Simulation summary

At the PET-MAD-S 1.6 (machine-learned potential) level, Ta2WMo5N8 (P3m1) shows a formation energy of -0.60 eV/atom. According to HSE06, cobalt at the tantalum position in zinc tantalum oxide (Zn3Ta2O8) (C2/c) (1 out of 4) (remark: doubtful) has a calculated widest gap near the Fermi level of 2.098 eV. In experiments on undoped Zn3Ta2O8 (C2/c), the band gap is 4.5 eV (powder, UV-Vis diffuse reflectance). At the LDA level, Hf2Co2Au intermetallic (P4/mbm) (remark: doubtful: it includes the strain energy of another functional's geometry) shows a formation energy of -0.52 eV/atom. According to r2SCAN+D4, the (010) surface of CdZn4Te5 (Cm) (6.5 Å film) has an electron affinity of 3.53 eV. At the r2SCAN level, Pb substituting for Ag in BeAg2SnTe4 (I-42m) (1 in 8) (remark: doubtful: the average over energy may be far from the value at the Fermi level itself, and can even change the other way) shows a density of states within about 0.4 eV of the Fermi level of 0.223 states/eV per atom. At the PBEsol level, the (11-20) face of InSiO3 (P-31m) (slab thickness = 7.1 Å) shows a surface energy of 0.99 J/m2. At the MACE-MPA-0 (machine-learned potential) level, Zn6La2SiGe (Amm2) shows a shear modulus (Hill average) of 42.58 GPa, a Young's modulus (Hill average) of 107.4 GPa, a highest zone-centre vibration of the computed cell of 312.1 cm⁻¹, an energy of mixing from LaZn3Si and LaZn3Ge in the I4mm structure of -0.006 meV/atom, a Poisson's ratio (Hill average) of 0.261 and a longitudinal speed of sound in a polycrystal of 4.489 km/s. At the r2SCAN level, yttrium at the lanthanum position in La2Zn4GaAl3 intermetallic (C222) (1 out of 6) shows a density of states within about 0.4 eV of the Fermi level of 0.280 states/eV per atom. At the PBEsol level, Pb4Sb2O (I4mm) shows a density of states within about 0.4 eV of the Fermi level of 0.240 states/eV per atom. At the r2SCAN level, platinum at the palladium position (site 1 of 5) in Pd7Ag5 intermetallic (Pmm2) (1 out of 21) shows a density of states within about 0.4 eV of the Fermi level of 0.756 states/eV per atom. At the r2SCAN level, BaMgCu2 (P63/mmc) shows a lattice constant a of 4.539 Å and a lattice constant c of 11.16 Å. According to PET-OMat-S (machine-learned potential), a neutral vanadium vacancy (site 2 of 2) in vanadium manganese silicide (V5MnSi2) (P-4m2) (32-atom supercell, elemental reference states) has a formation energy of 2.34 eV. At the HSE06 level, the (001) surface of perovskite YGaO3 (Pnma) (7.9 Å film) shows an ionization potential of 7.08 eV. According to PBEsol, a neutral cobalt vacancy (next to 11 Co and 1 Ge) in cobalt germanide (Co8Ge) (I4/mmm) (27-atom simulation cell) has a density of states within about 0.4 eV of the Fermi level of 1.129 states/eV per atom, a spin polarisation near the Fermi level of -52.47 %, a net spin moment of the cell of 33.28 μB and a largest spin moment on one atom of 1.607 μB. At the HSE06 level, cadmium at the scandium position in strontium scandate (SrSc2O4) (Fd-3m) (1 out of 8) (remark: doubtful) shows a calculated gap between filled and empty levels of 0.282 eV. According to r2SCAN, the (101) face of YSc4Pd5 intermetallic (P4/mmm) (slab thickness = 6.5 Å) has a work function of 3.68 eV. According to OFR2, Sc substituting for Zn (site 2 of 2) in 4H-ZnS (P63mc) (1 in 16) (remark: doubtful: it includes the strain energy of another functional's geometry) has a substitution energy of -0.42 eV. According to HSE12, the (001) face of ZrPtGa2 intermetallic (Pnma) (slab thickness = 19.7 Å) has a calculated band gap of 0.00 eV. According to sX-LDA, the (010) face of Pb4SSeTe2 (Cm) (slab thickness = 6.6 Å) has a calculated band gap of 0.63 eV. According to PBEsol, the (11-20) face of potassium zinc phosphide (KZnP) (P-6m2) (slab thickness = 10.1 Å) has a calculated smallest direct gap of 1.073 eV. According to rVV10, a 2D sheet of tin zinc oxide (Sn3ZnO4) (Amm2) (number of layers: 1) (remark: doubtful) has an electron affinity of 2.61 eV. According to SOGGA, phosphorus at the selenium position (5-fold site) in strontium lutetium copper selenide (SrLuCuSe3) (Cmcm) (1 out of 18) (remark: doubtful: it includes the strain energy of another functional's geometry) has a substitution energy of 2.04 eV. According to r2SCAN+SOC, Sc2Cu4AlGa5 intermetallic (Cmmm) has a density of states within about 0.4 eV of the Fermi level of 0.277 states/eV per atom. At the PBEsol level, the (0001) surface of ZrCu3 (P63/mmc) (6.3 Å film) shows a surface energy of 1.94 J/m2. At the PBEsol level, nitrogen at the oxygen position in LaOH (R-3m) (1 out of 8) shows a net spin moment of the cell of 1 μB and a largest spin moment on one atom of 0.449 μB. At the r2SCAN+SOC level, the (010) face of Ca2PtAu intermetallic (P2_1/m) (slab thickness = 6.6 Å) shows a work function of 3.21 eV. At the r2SCAN level, Nb substituting for W (next to 6 Mo and 2 W) in W5Mo7 (C2/m) (1 in 15) (remark: doubtful) shows a density of states within about 0.4 eV of the Fermi level of 0.491 states/eV per atom. At the PET-OMat-S (machine-learned potential) level, neutral carbon in an interstitial position in iridium palladium nickel silicide (IrPd3Ni4Si8) (Cm) (32-atom supercell, elemental reference states) shows a formation energy of 2.29 eV. According to HSE06, a neutral boron vacancy in MgB2S4 (I4/m) (56-atom supercell, elemental reference states) (remark: doubtful: it includes the strain energy of another functional's geometry) has a formation energy of 5.65 eV. At the HSE06 level, the (001) face of TiTaMo2 intermetallic (Cmcm) (slab thickness = 4.5 Å) shows a work function of 4.64 eV. According to PBEsol, cesium vanadium iodide (CsVI3) (P6_3/mmc) (remark: not the ground state) has a largest spin moment on one atom of 2.699 μB. Experimentally, it has an ordered moment of 1.6 μB (CsNiCl3 type, for V, extrapolated to 0 K). At the PET-OMat-S (machine-learned potential) level, FePd3Cu intermetallic (Cmcm) (remark: without LO-TO splitting) shows a highest zone-center phonon of 229 cm-1.